Computed values

Ti3NbSi2 (titanium niobium silicide) in Fmm2, #42
functional: PET-OMat-S (machine-learned potential)
mean atomic volume: 16 A^3/atom

CdGeN2 in I-42d, #122, (110) slab, 6.9 Å film
functional: PBEsol
electron affinity: 4.7 eV

intermetallic Co2NiCuAl4 in Pmm2, #25, Ir-for-Co substitution (site 1 of 2), 1 in 8
functional: HSE06
density of states within about 0.4 eV of the Fermi energy: 0.202 states/eV per atom

ZrVB4 (zirconium vanadium boride) in P6/mmm, #191, Nb-for-Zr substitution, 1 in 4
functional: HSE06
density of states within about 0.4 eV of the Fermi energy: 0.287 states/eV per atom

ilmenite-type CaO3Sn, Ga-for-Sn substitution, 1 in 8
functional: PBEsol
M_tot per cell: 1 Bohr magnetons
largest atomic spin magnetic moment: 0.110 Bohr magnetons

Zr2VGe6 in C222
functional: r2SCAN
formation energy: -0.4 eV/atom

CdTiO3 (cadmium titanium oxide) in Pmc21, #26, neutral vacant Ti site, 40-atom cell, from the pure elements
functional: HSE06
remark: doubtful: it includes the strain energy of another functional's geometry
formation enthalpy: 16.6 eV

TiTa3Nb2C3 (titanium tantalum niobium carbide) in P3m1, #156, neutral vacant Ta site (site 1 of 3), 36-atom cell, from the pure elements
functional: MS-PBEl
remark: doubtful: it includes the strain energy of another functional's geometry
formation enthalpy: 5.8 eV

intermetallic Sc2ZrGa2, film, in (101) orientation,, about 12 Å thick (on the ordered crystal's own axes), with Sn for the outermost Ga
functional: PBEsol
density of states within about 0.2 eV of the Fermi energy: 1.091 states/eV per atom

CoCuF6 (cobalt copper fluoride) in C2/m, #12
functional: r2SCAN+rVV10
lattice constant a: 4.771 Å
b lattice parameter: 8.213 Å
lattice parameter c: 4.770 Å

intermetallic NbAuAl in P63/mmc, #194
functional: r2SCAN
mean atomic volume: 17 A^3/atom

FO3PSn in P21/c, #14
functional: rVV10
mean atomic volume: 15 A^3/atom
measured: volume = 14.88 Å³/atom (diffraction)

Al6As5P in C2, #5
functional: MACE-MPA-0 (machine-learned potential)
remark: without LO-TO splitting
highest-frequency Γ mode without LO–TO splitting: 382 cm^-1

CsTl4I5 (cesium thallium iodide) in Immm, #71, (010) slab, 10.6 Å film
functional: PBEsol
calculated band-gap energy: 2.4 eV

Al3LaO12Sr3Ta in Amm2, #38, Sn-for-Al substitution (site 2 of 2), 1 in 6
functional: TM
density of states within about 0.4 eV of the Fermi energy: 0.320 states/eV per atom

AsBiLa4Se2 in P2/m, #10, Pb-for-Bi substitution, 25% Pb
functional: HSE06
density of states within about 0.4 eV of the Fermi energy: 0.335 states/eV per atom

intermetallic SrAu4Zn6 in P-6m2, #187, Cd-for-Au substitution (9-fold site), 12.5% Cd
functional: HSE06
density of states within about 0.4 eV of the Fermi energy: 0.333 states/eV per atom

Sc2In3GaN6 (scandium indium gallium nitride) in C2/m, #12, neutral antisite Ga on the In sublattice (site 1 of 2), 36-atom cell, from the pure elements
functional: MACE-MPA-0+D3(BJ) (machine-learned potential)
formation enthalpy: -0.5 eV

PbSeSnTe in Pmm2, #25, neutral vacant Sn site (next to 4 Se and 2 Te), 32-atom cell, from the pure elements
functional: LAK
remark: doubtful: it includes the strain energy of another functional's geometry
formation enthalpy: 0.6 eV

MgMo2Si2 in P4/mbm, W substituting for Mo, 1 in 12
functional: PBEsol
substitutional energy: 0.6 eV

PbSnTe2 (lead tin telluride) in R-3m, #166, (11-20) slab, 4.5 Å film
functional: r2SCAN
mean nearest-neighbor separation: 2.987 Å
separation of the film's two opposite outermost atomic planes: 2.341 Å
shortest interatomic distance: 2.947 Å

LaRhZn11 in P-1, neutral Zn vacancy (next to 2 Rh and 8 Zn), 26-atom cell
functional: r2SCAN
avg. 1NN radial relaxation around the defect (+ outward, − inward): -0.069 Å
greatest distance moved by any host atom: 0.155 Å

intermetallic Y3Zn2Ga4 in C2/m, #12
functional: r2SCAN+SOC
density of states within about 0.4 eV of the Fermi energy: 0.449 states/eV per atom

IrZn2Ge (iridium zinc germanide), film, in (0001) orientation,, about 8 Å thick (on the ordered crystal's own axes), with Cd for the outermost Zn
functional: PBEsol
density of states within about 0.2 eV of the Fermi energy: 0.197 states/eV per atom